First-principles data

Within HSE06@PBE, a (11-20) slab of lutetium trifluoride (P-3m1, no. 164) (5.8 Å thick layer) is found to have a theoretical minimum direct band gap of 9.165 eV.
Ge2STe (Cm) was studied in DFT-r2SCAN, where its theoretical minimum direct band gap equals 0.870 eV.
A (110) slab of rutile germania (P42/mnm, no. 136) (15.7 Å thick layer) was studied in DFT-PBEsol, where its theoretical minimum direct band gap equals 1.453 eV. When bulk GeO2 (rutile, P42/mnm) is measured, the band gap is 4.68 eV (10 K, optical absorption).
Within r²SCAN+rVV10, 1T-HfS2 (P-3m1) is found to have a theoretical minimum direct band gap of 2.133 eV.
A (11-20) slab of alpha-lithium aluminum oxide (R-3m, no. 166) (5.6 Å thick layer) was studied in PBE0@PBE, where its theoretical minimum direct band gap equals 5.896 eV.
4H-SnSe2 (P63mc) was studied in DFT-HSE06, where its theoretical minimum direct band gap equals 1.164 eV. Experiment gives SnSe2 (CdI2 type (C6), P-3m1) a smallest direct gap of 1.62 eV (direct transition, optical absorption).
A (110) slab of zincblende aluminum arsenide (F-43m, no. 216) (6.1 Å thick layer) was studied in HSE06@PBE, where its theoretical minimum direct band gap equals 1.256 eV. Measurements on bulk AlAs (F-43m) find a smallest direct gap of 3.13 eV (Gamma-Gamma).
Within PBEsol+D3(BJ), the (110) surface of gamma-CuBr (F-43m) (6.1 Å film) is found to have a theoretical minimum direct band gap of 1.343 eV. Experiment gives bulk CuBr (F-43m) a band gap of 2.94 eV (298 K).
M-type lutetium tantalate (C2/c, no. 15) was studied in HSE06@PBE, where its theoretical minimum direct band gap equals 6.096 eV.
Within HSE06@PBE, a (010) slab of Ga2GeSiO7 (Cm, no. 8) (4.1 Å thick layer) is found to have a theoretical minimum direct band gap of 3.471 eV.
Within HSE06@PBE, a (110) slab of bismuth tantalate (I41/amd, no. 141) (10.6 Å thick layer) is found to have a theoretical minimum direct band gap of 4.469 eV. Experiment gives bulk BiTaO4 (P-1) a band gap of 2.77 eV (powder, UV-visible diffuse reflectance).
InAl2As3 (P3m1, no. 156) was studied in HSE06@PBE, where its theoretical minimum direct band gap equals 1.560 eV.
ordered Sn0.5Si0.5O2 (C2221, no. 20) was studied in DFT-PBE, where its theoretical minimum direct band gap equals 3.068 eV.
The (11-20) surface of Y2ClF (R3m) (5.5 Å film) was studied in DFT-PBE (remark: doubtful: the gap is so narrow that the bands may be crossed or inverted), where its theoretical minimum direct band gap equals 0.177 eV.
A (110) slab of chalcopyrite copper indium telluride (8.7 Å thick layer) was studied in DFT-HSE06, where its theoretical minimum direct band gap equals 1.552 eV. Measurements on bulk CuInTe2 (I-42d) find a band gap of 0.95 eV.
Within DFT-PBE, a (11-20) slab of zinc silicon nitride (P3m1, no. 156) (7.7 Å thick layer) is found to have a theoretical minimum direct band gap of 1.050 eV.
Within HSE06@PBE, MoSeS (Pm) is found to have a theoretical minimum direct band gap of 1.815 eV.
Within DFT-HSE06, a sheet of WSeTe (P63mc) (2 layers) is found to have a theoretical minimum direct band gap of 1.412 eV.
Within DFT-PBE, a (010) slab of Rb2Cs2Se3S3 (Cm, no. 8) (11.9 Å thick layer) is found to have a theoretical minimum direct band gap of 1.087 eV.
Within DFT-r2SCAN, a (10-10) slab of wurtzite magnesium telluride (4.0 Å thick layer) is found to have a theoretical minimum direct band gap of 3.522 eV. As measured, bulk MgTe (β, wurtzite, P63mc) has a band gap of 3.49 eV (direct).
A sheet of 4H-SnS2 (P63mc) (1 layer) was studied in PBE+D3(BJ), where its theoretical minimum direct band gap equals 1.834 eV. When bulk SnS2 (CdI2 type, P-3m1) is measured, the smallest direct gap is 2.88 eV (single crystal, forbidden direct transitions, optical absorption).
Within HSEsol, ordered AlP0.6As0.4 (R3m, no. 160) is found to have a theoretical minimum direct band gap of 2.963 eV.
The (110) surface of tetragonal SiS2 (I-42d) (9.5 Å film) was studied in PBE+D3(BJ), where its theoretical minimum direct band gap equals 2.364 eV.
The (110) surface of zinc-blende GaP (F-43m) (11.7 Å film) was studied in DFT-HSE06, where its theoretical minimum direct band gap equals 2.518 eV. In the lab, bulk GaP (F-43m) shows a smallest direct gap of 2.9 eV (0 K).